Calculated properties

Compound, Symmetry, Case, Functional, Remark, Result, measured
InOsOCl4, C2/m, -, rVV10, -, volume 21.6 Å³ per atom, -
CuSiO3, Pmma, +1.5% uniaxial strain along [010], r2SCAN+rVV10, not the ground state, net magnetization 0.20 μB per atom, -
cubic BAs, F-43m, -, M06-SX, -, calculated VBM–CBM gap 1.85 eV, "band gap 1.83 eV (zincblende, single crystal, UV-Vis transmission)"
ordered Ta0.5Nb0.5N, Amm2, -, PBEsol, -, v_L (polycrystal) 7.344 km s⁻¹; aggregate shear-wave velocity V_S 4.294 km s⁻¹; Debye temperature from elastic constants 648.7 K, -
Ba2SrIn2AsP3, Cm, -, PET-MAD-S 1.6 (machine-learned potential), -, volume 28.7 Å³ per atom, -
L21 Co2FeGe, -, +0.8% uniaxial strain along [111], AM05+SOC, -, "near-Fermi-level density of states (DOS, window half-width ≈ 0.2 eV) 1.097 states/eV per atom; largest on-site spin moment 2.796 μB; maximum absolute local orbital moment 0.074 μB", -
TiNb3C2N2, Pmm2, -, HSE12+SOC, -, calculated VBM–CBM gap 0.00 eV, -
InScAl3N5, R3m, +1.2% uniaxial strain along [0001], HSE06, -, calculated VBM–CBM gap 2.63 eV, -